We ran DFT (PBE) on MgHfO₃ [I4/mcm, no. 140] and found that its density is 6.719 g/cm³, its mean distance to the nearest neighbour is 2.107 Å, its lattice constant a is 5.574 Å, its lattice constant c is 7.978 Å and its mean distance from the Hf site to its 6 nearest neighbours is 2.059 Å.

When Nb₃Au [Pm3̄n, no. 223] is calculated with DFT (PBEsol), the density is 11.44 g/cm³, the mean distance to the nearest neighbour is 2.661 Å, the lattice constant a is 5.169 Å and the mean distance from the Au site to its 12 nearest neighbours is 2.889 Å. When Nb3Au (Pm-3n) is measured, a = 5.21 Å (A15).

When SnGeTe₂ [P4/nmm, no. 129] is calculated with rev-vdW-DF2, the density is 6.211 g/cm³, the mean distance to the nearest neighbour is 3.030 Å, the lattice constant a is 5.303 Å, the lattice constant c is 8.489 Å and the mean distance from the Te site to its 4 nearest neighbours is 3.030 Å.

We ran r2SCAN meta-GGA on cubic K₂SiF₆ [Fm3̄m, no. 225] and found that its density is 2.820 g/cm³, its mean distance to the nearest neighbour is 1.954 Å, its lattice constant a is 8.036 Å and its mean distance from the K site to its 12 nearest neighbours is 2.858 Å. When it is measured, the density is 2.665 g/cm³ (hieratite, synthetic) and a = 8.046 Å (diffraction).

We ran DFT (PBEsol) on TiTa₂MoCo₈ [P3m1, no. 156] and found that its density is 11.35 g/cm³, its mean distance to the nearest neighbour is 2.442 Å, its lattice constant a is 4.666 Å, its lattice constant c is 7.586 Å and its mean distance from the Mo site to its 16 nearest neighbours is 2.756 Å.

When FeVSi₂ [P2₁, no. 4] is calculated with DFT (PBEsol), the density is 5.724 g/cm³, the mean distance to the nearest neighbour is 2.303 Å, the lattice constant a is 4.554 Å, the lattice constant b is 4.545 Å, the lattice constant c is 4.569 Å and the β of the conventional cell is 91.61 °.

We ran rev-vdW-DF2 on BP [P6₃/mmc, no. 194] and found that its density is 2.190 g/cm³, its mean distance to the nearest neighbour is 1.853 Å, its lattice constant a is 3.210 Å, its lattice constant c is 7.101 Å and its mean distance from the P site to its 3 nearest neighbours is 1.853 Å. In the lab, BP (cubic, F-43m) shows a density of 2.97 g/cm³ (theoretical density).

We ran DFT (PBEsol) on Re₂SeMoO₁₂ [P4mm, no. 99] and found that its density is 5.392 g/cm³, its mean distance to the nearest neighbour is 1.789 Å, its lattice constant a is 5.332 Å, its lattice constant c is 8.007 Å and its mean distance from the Se site to its 6 nearest neighbours is 2.023 Å.

When B20 CoSi [P2₁3, no. 198] is calculated with DFT (PBEsol), the density is 6.790 g/cm³, the mean distance to the nearest neighbour is 2.305 Å, the lattice constant a is 4.399 Å and the mean distance from the Co site to its 13 nearest neighbours is 2.518 Å. When CoSi (P213) is measured, the density is 6.56 g/cm³ (300 K) and a = 4.444 Å (cubic).

We ran DFT (PBE) on ZrSiC₂ [P3m1, no. 156] and found that its density is 4.420 g/cm³, its mean distance to the nearest neighbour is 1.992 Å, its lattice constant a is 3.342 Å and its mean distance from the Zr site to its 4 nearest neighbours is 2.149 Å.

When Cd2STe [P4/mmm] is calculated with DFT (PBEsol), the density is 6.748 g/cm³, the mean distance to the nearest neighbour is 2.868 Å, the lattice constant a is 4.056 Å, the lattice constant c is 5.750 Å and the mean distance from the Cd site to its 6 nearest neighbours is 2.871 Å.

When VRuO₃ [R3c, no. 161] is calculated with DFT (PBEsol), the density is 6.859 g/cm³, the mean distance to the nearest neighbour is 1.928 Å, the lattice constant a is 4.728 Å, the lattice constant c is 15.01 Å and the mean distance from the V site to its 6 nearest neighbours is 1.988 Å.

We ran DFT (PBEsol) on GaAl₂BAs₄ [Pmm2, no. 25] and found that its density is 4.426 g/cm³, its mean distance to the nearest neighbour is 2.340 Å, its lattice constant a is 3.818 Å, its lattice constant b is 3.834 Å, its lattice constant c is 11.13 Å and its mean distance from the As site to its first shell of neighbours is 2.362 Å.

We ran DFT (PBEsol) on antifluorite Rb2O [Fm-3m] and found that its density is 4.126 g/cm³, its mean distance to the nearest neighbour is 2.902 Å, its lattice constant a is 6.701 Å and its mean distance from the O site to its 8 nearest neighbours is 2.902 Å. Experimentally, it has a density of 4 g/cm³ and a = 6.74 Å (fluorite, X-ray diffraction).

When NaCl-type AgF is calculated with DFT (PBEsol), the density is 7.248 g/cm³, the mean distance to the nearest neighbour is 2.440 Å, the lattice constant a is 4.881 Å and the mean distance from the Ag site to its 6 nearest neighbours is 2.440 Å. As measured, it has a density of 7.076 g/cm³ (293 K) and a = 4.93 Å (NaCl type).

We ran DFT (PBE) on Mg₂LiSc₃In₂ [P4̄m2, no. 115] and found that its density is 3.987 g/cm³, its mean distance to the nearest neighbour is 3.025 Å, its lattice constant a is 4.962 Å, its lattice constant c is 7.106 Å and its mean distance from the Sc site to its 8 nearest neighbours is 3.068 Å.

When TaW₃Te₈ [Imm2, no. 44] is calculated with rev-vdW-DF2 (remark: doubtful), the density is 9.426 g/cm³.

We ran DFT (PBE) on bcc Fe [Im3̄m, no. 229] and found that its density is 8.062 g/cm³, its mean distance to the nearest neighbour is 2.463 Å, its lattice constant a is 2.844 Å and its mean distance from the Fe site to its 8 nearest neighbours is 2.463 Å. When it is measured, the density is 7870 kg/m³, or 7.87 g/cm³ (at STP) and a = 2.866 Å (bcc, bulk).

We ran DFT (PBEsol) on SrZrO₃ [P4mm, no. 99] and found that its density is 5.315 g/cm³, its mean distance to the nearest neighbour is 2.158 Å, its lattice constant a is 4.112 Å, its lattice constant c is 4.192 Å and its mean distance from the Zr site to its 6 nearest neighbours is 2.077 Å. Experimentally, SrZrO3 (Pnma) has a density of 5.45 g/cm³.

When HfSi₂ [Immm, no. 71] is calculated with DFT (PBEsol), the density is 8.285 g/cm³, the mean distance to the nearest neighbour is 2.676 Å, the lattice constant a is 3.104 Å, the lattice constant b is 3.400 Å, the lattice constant c is 8.913 Å and the mean distance from the Hf site to its 12 nearest neighbours is 2.865 Å. Experimentally, HfSi2 (Cmcm) has a density of 8.03 g/cm³ (theoretical density).

When ZrGeSi2O8 [Pm] is calculated with DFT (PBE), the density is 4.974 g/cm³, the mean distance to the nearest neighbour is 1.855 Å, the lattice constant a is 4.435 Å, the lattice constant b is 2.895 Å, the lattice constant c is 9.049 Å and the β of the conventional cell is 90.01 °.

We ran DFT (PBE) on PtPd2 [I4/mmm] and found that its density is 14.68 g/cm³, its mean distance to the nearest neighbour is 2.791 Å, its lattice constant a is 2.791 Å, its lattice constant c is 11.85 Å and its mean distance from the Pd site to its 12 nearest neighbours is 2.792 Å.

We ran DFT (PBE) on Sn₂SSe [R3̄m, no. 166] and found that its density is 5.497 g/cm³, its mean distance to the nearest neighbour is 2.955 Å, its lattice constant a is 4.208 Å, its lattice constant c is 20.60 Å and its mean distance from the Sn site to its 6 nearest neighbours is 2.975 Å.

When Ba₂HfZrO₆ [Fm3̄m, no. 225] (-1% biaxial strain in the (001) plane) is calculated with DFT (PBEsol), the density is 7.429 g/cm³, the mean distance to the nearest neighbour is 2.237 Å, the shortest distance from Zr to its first shell of neighbours is 2.075 Å, the longest distance from Zr to its first shell of neighbours is 2.109 Å and the strain normal to the (001) plane is 0.521 %.